First-principles data

Calculations on Ag₃Hg₂In₃Te₆Se₂ (No. 1) with PET-MAD-S 1.6 (machine-learned potential) yield a formation energy per atom of -0.36 eV per atom.
Calculations on Co4Pt4Ni (I4/mmm) with DFT (PBEsol) yield a formation energy per atom of -0.05 eV per atom.
With OFR2, we obtain for Nb₂Cr₃C₂ (No. 12) a formation energy per atom of -0.24 eV per atom.
With r2SCAN meta-GGA, we obtain for AgCu₂Al (No. 99) a formation energy per atom of -0.06 eV per atom.
With PET-OMAD-S (machine-learned potential), we obtain for YSc2N3 (Pmmn) a formation energy per atom of -1.98 eV per atom.
Calculations on BaSrNiSbO6 (F-43m) with DFT (PBEsol) yield a formation energy per atom of -1.98 eV per atom.
With DFT (PBEsol), we obtain for Fe₂Co₅Si (No. 55) a formation energy per atom of -0.19 eV per atom.
Calculations on Sr₄SnP (No. 123) with DFT (PBEsol) yield a formation energy per atom of -0.72 eV per atom.
Calculations on Co2NiAl (I-4m2) with DFT (PBEsol) yield a formation energy per atom of -0.28 eV per atom.
Calculations on TiCo₆Al₅ (No. 65) with r2SCAN meta-GGA yield a formation energy per atom of -0.53 eV per atom.
With DFT (PBEsol), we obtain for Pb₃CdSnS₅ (No. 160) a formation energy per atom of -0.52 eV per atom.
With r2SCAN meta-GGA, we obtain for CrFePt₆ (No. 123) a formation energy per atom of -0.31 eV per atom.
With vdW-DF2, we obtain for Rb2NaP (P63/mmc) (remark: doubtful: it includes the strain energy of another functional's geometry) a formation energy per atom of -0.38 eV per atom.
Calculations on TaNb3Zn4 (I4mm) with r2SCAN meta-GGA yield a formation energy per atom of 0.13 eV per atom.
Calculations on Ta5Cu4Ge4 (I4/m) with HSE06 hybrid DFT (remark: doubtful: it includes the strain energy of another functional's geometry) yield a formation energy per atom of -0.33 eV per atom.
With PET-MAD-S 1.6 (machine-learned potential), we obtain for Ta₂WMo₅N₈ (No. 156) a formation energy per atom of -0.60 eV per atom.
With PET-OMat-S+D3(BJ) (machine-learned potential), we obtain for InGaSSe (No. 160) a formation energy per atom of -0.56 eV per atom.
Calculations on Yb2Sb4O8BrCl (I4/mmm) with r2SCAN meta-GGA yield a formation energy per atom of -1.99 eV per atom.
With r2SCAN meta-GGA, we obtain for NaSr₄Ta₃O₁₂ (No. 229) a formation energy per atom of -3.14 eV per atom.
Calculations on Ba₂CuAgAs₂ (No. 38) with PET-MAD-S 1.6 (machine-learned potential) yield a formation energy per atom of -0.86 eV per atom.
Calculations on SrPd₂Au₄ (No. 139) with r2SCAN meta-GGA yield a formation energy per atom of -0.46 eV per atom.
With DFT-LDA, we obtain for ordered Pb₄Se₁.₅S₁.₅ (No. 12) (remark: doubtful: it includes the strain energy of another functional's geometry) a formation energy per atom of -0.45 eV per atom.
With r2SCAN meta-GGA, we obtain for BNbO₄ (No. 216) a formation energy per atom of -2.64 eV per atom.
With AM05, we obtain for MgCu₂Zn₃O₆ (No. 157) (remark: doubtful: it includes the strain energy of another functional's geometry) a formation energy per atom of -1.33 eV per atom.
With DFT (PBEsol), we obtain for Cs₂KHSe₂O₈ (No. 12) a formation energy per atom of -1.34 eV per atom.
Calculations on BaCa₂Mg₂In₂ (No. 166) with HSE06 hybrid DFT (remark: doubtful: it includes the strain energy of another functional's geometry) yield a formation energy per atom of -0.34 eV per atom.
With DFT (PBEsol), we obtain for eta-TiNi3 (P63/mmc) a formation energy per atom of -0.51 eV per atom. When TiNi3 (P63/mmc) is measured, the formation enthalpy is -169 kJ/mol (by direct synthesis calorimetry).
Calculations on Hf5SnSb2 (I4/mcm) with DFT (PBEsol) yield a formation energy per atom of -0.51 eV per atom.
With HSE06+D3(BJ), we obtain for HgZnSTe (No. 3) (remark: doubtful: it includes the strain energy of another functional's geometry) a formation energy per atom of -0.36 eV per atom.
With MACE-MPA-0 (machine-learned potential), we obtain for Ni3PtSi8 (Pm-3m) a formation energy per atom of -0.35 eV per atom.
Calculations on Li₂BaSiSTe₂Se (No. 8) with r2SCAN meta-GGA yield a formation energy per atom of -1.26 eV per atom.
Calculations on YZrHCl (No. 160) with PET-MAD-S 1.6 (machine-learned potential) yield a formation energy per atom of -0.92 eV per atom.